Computed values

formula  space group  system  theory  remark  result  experiment
Co5Cu  P-3m1  -  RPBE  -  average DOS within approximately ±0.2 eV of the Fermi level 1.033 states/eV per atom; spin polarization P close to the Fermi level -69.33 %; maximum site-projected spin moment 1.735 μB  -
CdSnSe2  P-6m2  on the lattice of CdSnS2  r²SCAN+rVV10  -  average DOS within approximately ±0.2 eV of the Fermi level 0.299 states/eV per atom  -
NiAl  R-3m  +0.8% biaxial strain in the (0001) plane  PBE  -  average DOS within approximately ±0.2 eV of the Fermi level 0.406 states/eV per atom; Fermi velocity averaged over the Fermi surface 6.321 10⁵ m/s; E(ε) − E(0) 1.319 meV/atom; average in-plane stress (tensile positive) 2.109 GPa  -
NbW2  P-3m1  -  PBE  -  average DOS within approximately ±0.2 eV of the Fermi level 0.449 states/eV per atom; Fermi velocity averaged over the Fermi surface 7.802 10⁵ m/s  -
Mn2PCl  P3m1  -  rev-vdW-DF2  doubtful  average DOS within approximately ±0.2 eV of the Fermi level 0.490 states/eV per atom; spin polarization P close to the Fermi level -16.39 %  -
CrMnTe2  Pmma  started as Pmma  LDA  -  average DOS within approximately ±0.2 eV of the Fermi level 0.824 states/eV per atom; spin polarization P close to the Fermi level -14.76 %; maximum site-projected spin moment 3.502 μB  -
δ′-LiAl3  -  -  rev-vdW-DF2  -  average DOS within approximately ±0.2 eV of the Fermi level 0.314 states/eV per atom; Fermi velocity averaged over the Fermi surface 12.00 10⁵ m/s  -
Mo3IrCuAl3  P3m1  -2% biaxial strain in the (0001) plane  PBEsol  -  average DOS within approximately ±0.2 eV of the Fermi level 0.570 states/eV per atom; E(ε) − E(0) 13.97 meV/atom; average in-plane stress (tensile positive) -7.373 GPa  -
MoNi  P4/mmm  +0.8% biaxial strain in the (001) plane  PBEsol  -  average DOS within approximately ±0.2 eV of the Fermi level 1.040 states/eV per atom; Fermi velocity averaged over the Fermi surface 3.965 10⁵ m/s; E(ε) − E(0) 1.214 meV/atom; average in-plane stress (tensile positive) 2.460 GPa  -
Au3CuIn4  P2/m  -  LDA  -  average DOS within approximately ±0.2 eV of the Fermi level 0.426 states/eV per atom  -
AuCu4In3  P-6m2  on the lattice of AuPd4In3  r²SCAN  -  average DOS within approximately ±0.2 eV of the Fermi level 0.346 states/eV per atom  -
Pd2InP  Pmn21  -  LDA  -  average DOS within approximately ±0.2 eV of the Fermi level 0.280 states/eV per atom  -
C15 CaAl2  Fd-3m  at 0.5 GPa  PBEsol  -  average DOS within approximately ±0.2 eV of the Fermi level 0.453 states/eV per atom; melting temperature 1470 K  CaAl2 (Fd-3m) at ambient pressure: melting point 1352 K
HgSbTe2  P-6m2  -  RPBE  doubtful  average DOS within approximately ±0.2 eV of the Fermi level 0.774 states/eV per atom; Fermi velocity averaged over the Fermi surface 3.450 10⁵ m/s  -
epsilon1-copper germanide  Pmmn  +2.4% shear strain between [001] and [100]  PBE  -  average DOS within approximately ±0.2 eV of the Fermi level 0.281 states/eV per atom; E(ε) − E(0) 1.121 meV/atom; tangential stress 1.217 GPa  -
Pt2AgCu5  Cmmm  -  LDA  -  average DOS within approximately ±0.2 eV of the Fermi level 0.378 states/eV per atom  -
TaCo2  Fd-3m  -  r²SCAN  -  average DOS within approximately ±0.2 eV of the Fermi level 0.778 states/eV per atom; spin polarization P close to the Fermi level 24.41 %; maximum site-projected spin moment 1.517 μB  -
TiNiTl  P-62m  -  r²SCAN  -  average DOS within approximately ±0.2 eV of the Fermi level 0.408 states/eV per atom; spin polarization P close to the Fermi level 24.38 %; maximum site-projected spin moment 0.412 μB  -
TaNbAsP  Imm2  -0.8% uniaxial strain along [010]  WC  -  average DOS within approximately ±0.2 eV of the Fermi level 0.146 states/eV per atom  -
Hf3Nb3C4  P3m1  -  LDA  -  average DOS within approximately ±0.2 eV of the Fermi level 0.630 states/eV per atom  -
TaWMo2P4  P-6m2  -  WC  -  average DOS within approximately ±0.2 eV of the Fermi level 0.815 states/eV per atom  -
delafossite PdCoO2  R-3m  +1.2% uniaxial strain along [11-20]  PBE  doubtful  average DOS within approximately ±0.2 eV of the Fermi level 0.207 states/eV per atom  -
AlB2-type ZrB2  P6/mmm  -  r²SCAN  -  average DOS within approximately ±0.2 eV of the Fermi level 0.102 states/eV per atom  -
1T-PtSe2  P-3m1  +2.4% uniaxial strain along [1-100]  PBE+D3(BJ)  -  average DOS within approximately ±0.2 eV of the Fermi level 0.233 states/eV per atom; E(ε) − E(0) 4.717 meV/atom; tension-positive uniaxial stress 3.293 GPa  -
MoCo2B4  Immm  +3% biaxial strain in the (010) plane, other dimensions held  PBEsol  -  average DOS within approximately ±0.2 eV of the Fermi level 0.291 states/eV per atom; average in-plane stress (tensile positive) 20.65 GPa  -
HfPtSi2  Pmn21  on the lattice of TiPtSi2  WC  -  average DOS within approximately ±0.2 eV of the Fermi level 0.292 states/eV per atom  -
δ-Pd2Al3  -  -  PBEsol  -  average DOS within approximately ±0.2 eV of the Fermi level 0.233 states/eV per atom  -
CdIn2SnO6  P-6m2  -  r²SCAN+rVV10  -  average DOS within approximately ±0.2 eV of the Fermi level 0.089 states/eV per atom  -
TiNb3Ru4  Cmmm  -  PBE  -  average DOS within approximately ±0.2 eV of the Fermi level 1.041 states/eV per atom  -
CoPt2Si6  P-3m1  -  r²SCAN  -  average DOS within approximately ±0.2 eV of the Fermi level 0.162 states/eV per atom  -
GeSi2C3  P3m1  -  MS2  -  average DOS within approximately ±0.2 eV of the Fermi level 0.230 states/eV per atom  -
HgPb  R-3m  -  r²SCAN+D3(BJ)  -  average DOS within approximately ±0.2 eV of the Fermi level 0.439 states/eV per atom; Fermi velocity averaged over the Fermi surface 10.37 10⁵ m/s  -